NaI2O4F3 (C2/m) by HSE06 => formation energy from the elements -0.99 eV per atom
Li6NCl3 (I4/m) by r2SCAN+D4 => formation energy from the elements -1.42 eV per atom
K2PtSe2 (Immm) by r2SCAN => formation energy from the elements -1.08 eV per atom
HfTaHg5Te (P4/nmm) by r2SCAN+rVV10 => formation energy from the elements -0.18 eV per atom
NaZrTeSe (R3m) by HSE06 => formation energy from the elements -1.25 eV per atom
Cs2AlBS4 (C2) by r2SCAN+rVV10 => formation energy from the elements -1.26 eV per atom
LaTi2O5F (Cm) by r2SCAN => formation energy from the elements -3.60 eV per atom
CaPtGe3 (I4mm) by r2SCAN => formation energy from the elements -0.59 eV per atom
Na6SnSb (P-6m2) by PBEsol => formation energy from the elements -0.27 eV per atom
MgOsGa2 (P42/mnm) by PBE => formation energy from the elements -0.15 eV per atom
Y3IrBr3 (P21/m) by r2SCAN+rVV10 => formation energy from the elements -1.58 eV per atom
bartelkeite (PbFeGe3O7(OH)2·H2O) by r2SCAN+U => formation energy from the elements -1.59 eV per atom
Ca10V6O25 (P-3), spin polarisation off by r2SCAN => formation energy from the elements -3.07 eV per atom
Li3SrNi3N3 (Pmm2) by r2SCAN+rVV10 => formation energy from the elements -0.44 eV per atom
Cs3GaWO6 (Cmc21) by r2SCAN => formation energy from the elements -2.21 eV per atom
HgSiSe3 (P21) by r2SCAN+rVV10 => formation energy from the elements -0.37 eV per atom
Zr3AsSe3 (P63/m) by r2SCAN => formation energy from the elements -1.48 eV per atom
KNi2As (P63/mmc) by r2SCAN => formation energy from the elements -0.22 eV per atom
Li3CoNi3Al7 (R3m) by r2SCAN => formation energy from the elements -0.47 eV per atom
CaYbSn2 (P4/mmm) by r2SCAN => formation energy from the elements -0.70 eV per atom
Li2AlF5 (C2/m) by r2SCAN => formation energy from the elements -3.53 eV per atom
tetragonal TiH2 by PBEsol => formation energy from the elements -0.59 eV per atom [experimental value: formation enthalpy = -144.3 kJ/mol (298.15 K)]
Sc2(SO4)3 (R-3c) by r2SCAN+rVV10 => formation energy from the elements -2.28 eV per atom [experimental value: Sc2(SO4)3 (R-3): formation enthalpy = -881 kcal/mol (298 K, solution calorimetry)]
Li4Mg2ON2 (P3m1) by r2SCAN+rVV10 => formation energy from the elements -1.12 eV per atom
Pb3GeS4 (R3m) by HSE06 => formation energy from the elements -0.48 eV per atom
6H-PbI2 by r2SCAN+rVV10 => formation energy from the elements -0.73 eV per atom [experimental value: PbI2 (P-3m1): formation enthalpy = -175 kJ/mol (298 K)]
lithium azide (LiN3) (C2/m) by r2SCAN => formation energy from the elements -0.17 eV per atom [experimental value: formation enthalpy = 10.79 kJ/mol (thermochemical measurement)]
Li4Au2InSn (R3m) by r2SCAN => formation energy from the elements -0.54 eV per atom
ThNF (R-3m) by r2SCAN+rVV10 => formation energy from the elements -3.18 eV per atom
Li2PdIn (F-43m) by r2SCAN => formation energy from the elements -0.52 eV per atom
V2BeAl4Si (Pmm2) by PBE => formation energy from the elements -0.25 eV per atom
TiV3C2As2 (P3m1) by r2SCAN => formation energy from the elements -0.73 eV per atom